Simulation summary

B₂PAs (space group I-42d, No. 122), -4.5% strain along the [110] axis, no transverse cell relaxation by HISS => theoretical band gap Eg 1.78 eV
TiPt₅P (space group P4/mmm, No. 123) by optB88-vdW => theoretical band gap Eg 0.00 eV
KAlSbH (space group R3m, No. 160) by DFT-r2SCAN => lattice constant a 4.359 angstrom, c-axis lattice parameter 19.06 angstrom, ρ 3.000 g/cm3, mean nearest-neighbour distance 2.191 angstrom, minimum distance from K to its nearest neighbors 2.771 angstrom, longest center-to-vertex distance in the K coordination polyhedron 2.771 angstrom
NaAg₂YCl₆ (space group R-3, No. 148) by DFT-r2SCAN => static εr 7.7
Cu₅PdSn₂ (space group I4/mmm, No. 139) by DFT-PBEsol => bulk modulus B 139 GPa
MgNbPt₂ (space group P4/mmm, No. 123) by DFT-HSE06 (remark: doubtful) => ⟨vF⟩ 8.141 10⁵ m/s
ZnGaSnBi₃ (space group C2, No. 5) by PET-OMat-S (machine-learned potential) => V/N 35.6 Å^3/atom
ScGaAl₂N₄ (space group P3m1, No. 156), uniaxial strain ∥ [0001]: +1% by DFT-r2SCAN => energy difference ΔE with respect to the unstrained lattice 0.971 meV atom⁻¹, uniaxial stress (tension positive) 2.709 GPa
RbNaH2I4 (space group I222) by DFT-PBEsol => polycrystalline transverse sound velocity 1.014 km/s, θD from the mean sound velocity 103.8 K
Cu3SbS4 (space group P-43m) by optB88-vdW => ΔEf -0.34 eV per atom; vs measured: Cu3SbS4 (I-42m): formation enthalpy -248 kJ/mol (powder, 298 K, EMF)
4H-ZnS, uniaxial strain ∥ [11-20]: +1.2% by Stillinger-Weber (force field) => energy difference ΔE with respect to the unstrained lattice 0.513 meV atom⁻¹, uniaxial stress (tension positive) 0.711 GPa
SrCaSc₂As₂O₂ (space group Pm, No. 6) by DFT-r2SCAN => ρ 3.819 g/cm3, mean nearest-neighbour distance 2.318 angstrom, lattice constant a 6.162 angstrom, b 4.102 angstrom, c-axis lattice parameter 6.871 angstrom, lattice parameter β (conventional cell) 90.00 degrees
ilmenite-type ZnSnO₃, uniaxial strain ∥ [0001]: +3.6% by DFT-r2SCAN => lowest zone-centre optic mode frequency (negative when imaginary) 107.7 cm-1
CaPtCu₄ (space group P-6m2, No. 187) by HISS+SOC => theoretical band gap Eg 0.00 eV
V₂Pd₈NiRu (space group C2/m, No. 12) by DFT-PBEsol (remark: without LO-TO splitting) => ω_max(Γ) 248 cm-1
RbAuC₂ (space group P4₂/mmc, No. 131) by MS1 => V/N 28.0 Å^3/atom